formula, space group, case, experiment, theory, remark, result
Sc3CoIn2, P4/mmm, -, -, WC, -, electronic density of states near the Fermi level (within about 0.2 eV) 0.534 states/eV per atom; spin polarization P close to the Fermi level -1.45 %; max. atomic spin moment m_s 0.793 μ_B
NaH (sodium hydride), Fm-3m, -, "highest zone-centre phonon 500.3 cm⁻¹ (powder, zone-centre TO phonon)", DFT (LDA), without LO-TO splitting, ω_max(Γ) 566 cm-1
Hf2ZrSe4Te2, P3m1, -, -, rVV10, -, electronic density of states near the Fermi level (within about 0.2 eV) 0.222 states/eV per atom
In2PSb, I-42d, -, -, DFT (r2SCAN), -, harmonic mean of the directional hole effective masses 0.080 m_0
Sc3TaO, Pm-3m, -, -, SCAN+rVV10, -, calculated E_gap 0.00 eV
NaAg4Cl5, I4/mmm, +0.75% uniaxial strain along [001], -, r2SCAN+D4, -, atomic volume 21.2 Å3/atom
VZrTaO6, P4_2nm, -, -, hybrid DFT (HSE06), doubtful: it includes the strain energy of another functional's geometry, formation energy -3.11 eV per atom
Cu2Ag3, C2/m, -, -, DFT (r2SCAN), without LO-TO splitting, ω_max(Γ) 185 cm-1
Be2Sn2PAs3, C2, (001) in-plane biaxial strain of +3%, -, DSH, -, calculated lowest direct band-gap energy E_dir 1.564 eV
rock salt magnesium selenide, Fm-3m, (001) in-plane biaxial strain of -1%, "unstrained MgSe (zincblende, F-43m): band gap 4.0 eV", hybrid DFT (HSE06), -, calculated lowest direct band-gap energy E_dir 3.607 eV
Cs2KRuH6, Fm-3m, -, -, r2SCAN+rVV10, -, atomic volume 17.2 Å3/atom
HfSiO4, I41/amd, +0.5% uniaxial strain along [001], unstrained HfSiO4 (I41/amd): highest zone-centre phonon 1018 cm⁻¹ (Raman spectroscopy), SevenNet-l3i5 (machine-learned potential), without LO-TO splitting, ω_max(Γ) 961 cm-1